Computed values

## CaCuTeF (P4/nmm)
r2SCAN results
magnetic moment: 0.00 μB/atom

## AlB2-type CaB₂
r2SCAN+rVV10 results
formation energy: -0.23 eV/atom

## tetragonal YScIr₂ (P4/mmm, no. 123)
r2SCAN results
volume: 18.2 Å³/atom

## cubic LiNiH₃ (Pm3̄m, no. 221)
r2SCAN results
density: 3.43 g/cm³
energy above competing phases: -19 meV/atom
cohesive energy: 2.93 eV/atom
states at Fermi level: 0.14 per eV per atom

## trigonal CaZn₂P₂ (P3̄m1, no. 164), temperature: 300, grain: 50
Boltzmann equation in PET-MAD, on a structure that the potential relaxed and DFT didn't results
mean lattice thermal conductivity at 300 K by the Boltzmann equation in a learned potential: 6.39 W/(m K)
lattice thermal conductivity in its best direction at 300 K by the Boltzmann equation in a learned potential: 6.98 W/(m K)
lattice thermal conductivity in its worst direction at 300 K by the Boltzmann equation in a learned potential: 5.22 W/(m K)
ratio of the best direction's lattice thermal conductivity to the worst's at 300 K by the Boltzmann equation in a learned potential: 1.34
mean lattice thermal conductivity with one isotope of each element at 300 K by the Boltzmann equation in a learned potential: 6.64 W/(m K)
mean width of the phonons, as a share of their frequency, at 300 K by the Boltzmann equation in a learned potential: 2.2 %
experiment: thermal conductivity 3.3 W/(m K) (295 K, experimental lattice thermal conductivity)

## orthorhombic ScSF (Pmmn, no. 59)
r2SCAN+D4 results
density: 2.85 g/cm³
energy above competing phases: 102 meV/atom

## rock-salt LuBi (Fm3̄m, no. 225)
r2SCAN+rVV10 results
formation energy: -0.93 eV/atom

## monoclinic Sc₂ReC₂ (C2/m, no. 12)
r2SCAN+rVV10, from the Fermi surface results
mean plasma frequency: 2.47 eV